| formula | symmetry | theory | result | measured |
|---|---|---|---|---|
| ZnSn2Sb2 | P-3m1, no. 164 | r2SCAN | formation enthalpy 0.11 eV atom⁻¹ | - |
| MgHg2 | Pnma, no. 62 | PBE | cell volume per atom 22.9 Å^3/atom | MgHg2 (I4/mmm): volume = 21.60 Å³/atom (diffraction) |